First-principles data

| Formula | Space group | Case | expt. | Theory | Remark | Result |
|---|---|---|---|---|---|---|
| (100)-oriented RuSeTe surface | Pmn2_1 | 3.9-Å-thick slab | - | DFT-r2SCAN | doubtful: it includes the strain energy of another functional's geometry | surface energy σ 0.9 J/m2 |
| W2SSe3 | Pmc21 | sheet, 1 layer | - | DFT-r2SCAN | doubtful | ionisation energy 5.6 eV |
| In2Sb2Se3Te3 | Cm | sheet, 1 layer | - | HSE06@PBE | - | electron affinity (EA) 4.7 eV |
| ordered NbW0.5Mo0.5S4 | Cm | freestanding sheet, layer count 1 | - | vdW-DF2 | - | electronic DOS in a window of about ±0.2 eV centered on the Fermi energy 0.510 states/eV per atom |
| L10 NiCu | P4/mmm | - | - | PET-OMat-S (machine-learned potential) | - | ΘD (elastic) 407.6 K |
| niobium tungsten telluride NbWTe4 | P-6m2 | phosphorus-on-tellurium substitution (next to 3 W), site fraction 1/16 | - | rev-vdW-DF2 | doubtful: the average over energy may be far from the value at the Fermi level itself, and can even change the other way | electronic DOS in a window of about ±0.4 eV centered on the Fermi energy 0.543 states/eV per atom |
| (010)-oriented MgSiSb2 surface | Pna2_1 | 9.0-Å-thick slab | - | PBE+D3(BJ) | - | ionisation energy 4.8 eV |
| ordered Ga0.4Al0.6As | Cm | - | - | DFT-r2SCAN | - | a-axis length 6.950 angstrom; length of lattice vector b 4.013 angstrom; unit cell dimension c 16.53 angstrom |
| ordered CdS0.5Se0.5 | P6_3mc | - | - | DFT-r2SCAN | - | a-axis length 4.251 angstrom; unit cell dimension c 13.88 angstrom; ρ_calc 5.136 g/cm³; mean nearest-neighbour distance 2.576 angstrom; min. internuclear distance 2.549 angstrom |
| SiO2 | P1 | neutral oxygen interstitial, 24-atom supercell | - | DFT-PBEsol | - | maximum host-atom displacement Δr_max 0.875 angstrom |
| (001)-oriented face-centered cubic Ru surface | - | 9.4-Å-thick slab | - | DFT-PBE | - | surface energy σ 3.1 J/m2 |
| theta-Al2O3 | C2/m | neutral O vacancy (site 2 of 3), 30-atom cell | - | DFT-PBE | - | average nearest-neighbor outward relaxation at the defect site -0.069 angstrom; maximum host-atom displacement Δr_max 0.147 angstrom |
| titanium tantalum silicide Ti3Ta2Si3 | Ama2 | arsenic-on-silicon substitution (site 3 of 3), site fraction 1/12 | - | DFT-PBEsol | - | electronic DOS in a window of about ±0.4 eV centered on the Fermi energy 0.773 states/eV per atom |
| indium manganese oxide InMnO3 | P6_3/mmc | - | InMnO3 (hexagonal manganite, P63cm): ordered moment 3.25 μB (for Mn, 1.5 K, neutron powder diffraction) | DFT-r2SCAN | not the ground state | electronic DOS in a window of about ±0.4 eV centered on the Fermi energy 0.096 states/eV per atom; spin polarization P close to the Fermi level 94.24 %; largest atomic spin magnetic moment 3.268 μ_B |
| lead zirconium hafnium oxide Pb3ZrHf2O9 | Amm2 | - | - | rSCAN | - | hole eff. mass (directional harmonic avg.) 0.593 m₀ |
| γ-GaSe | R3m | neutral gallium vacancy defect (site 2 of 2), 28-atom host supercell, Ga-rich regime | - | MACE-MPA-0+D3(BJ) (machine-learned potential) | - | energy of formation 2.3 eV |
| CaCdPCl | P-6m2 | - | - | PBE+D4 | - | cell volume per atom 27 Å3/atom |
| (100)-oriented In5Sb4Bi surface | Imm2 | 9.3-Å-thick slab | - | MACE-MPA-0 (machine-learned potential) | - | surface energy σ 0.4 J/m2 |
| (100)-oriented monoclinic Ga2O3 surface | - | 6.0-Å-thick slab | electron affinity 4 eV (single crystal, (100) face, photoemission spectroscopy) | optB86b-vdW | - | electron affinity (EA) 4.9 eV |
| (11-20)-oriented Ti2Hf2CN3 surface | R-3m | 7.8-Å-thick slab | - | DFT-PBE | - | vacuum work function 3.3 eV |
| RuTiGe2O8 | Imm2 | - | - | DFT-PBE | - | magnetic moment 0.2 μB per atom |
| (11-20)-oriented rhombohedral GeTe surface | - | 4.2-Å-thick slab | GeTe (R3m): electron affinity 4.2 eV (2e+20 carriers per cm³, from Al-Al2O3-GeTe junction, tunnelling) | DFT-PBEsol | - | electron affinity (EA) 4.0 eV |
| rock salt AgCl | - | - | formation enthalpy -127.1 kJ/mol (chlorargyrite, 298.15 K) | rSCAN | doubtful: it includes the strain energy of another functional's geometry | formation energy from the elements -0.6 eV atom⁻¹ |
| Ag2TlInI4 | I422 | - | - | HSEsol | - | computed band gap Eg 1.3 eV |
| scandium ruthenium phosphide ScRuP | P-62m | sulfur-on-phosphorus substitution (next to 6 Ru and 3 Sc), 16.7% S substitution | - | DFT (LDA) | - | electronic DOS in a window of about ±0.4 eV centered on the Fermi energy 0.436 states/eV per atom |
| YB2C2 | P4/mbm | - | - | LAK | - | electronic DOS in a window of about ±0.4 eV centered on the Fermi energy 0.167 states/eV per atom |
| (100)-oriented tetragonal ZrO2 surface | - | 7.2-Å-thick slab | - | DFT-PBE | - | mean nearest-neighbour distance 2.025 angstrom; vertical distance between the film's topmost and bottommost nuclei 5.706 angstrom; min. internuclear distance 2.008 angstrom |
| ordered GaTe0.5Se0.5 | - | freestanding sheet | - | HSE06@PBE | - | computed band gap Eg 2.4 eV |
| TiSiO4 | P2 | neutral Ti vacancy (site 2 of 3), 36-atom cell | - | DFT-PBE | - | computed maximum bandgap in the neighbourhood of the Fermi energy 1.698 eV; computed energy gap between occupied and unoccupied states 0.164 eV |
| (10-10)-oriented Ti3CN2 surface | P-3m1 | 5.2-Å-thick slab | - | DFT-PBEsol | doubtful: it includes the strain energy of another functional's geometry | surface energy σ 3.3 J/m2 |
| In4NP2As | R3m | - | - | DFT-PBEsol | - | bulk elastic modulus 71 GPa |
| barium silver sulfide BaAg2S2 | P-3m1 | (11-20) facet, 6.5-Å-thick slab | - | DFT-PBEsol | - | electron affinity (EA) 2.8 eV |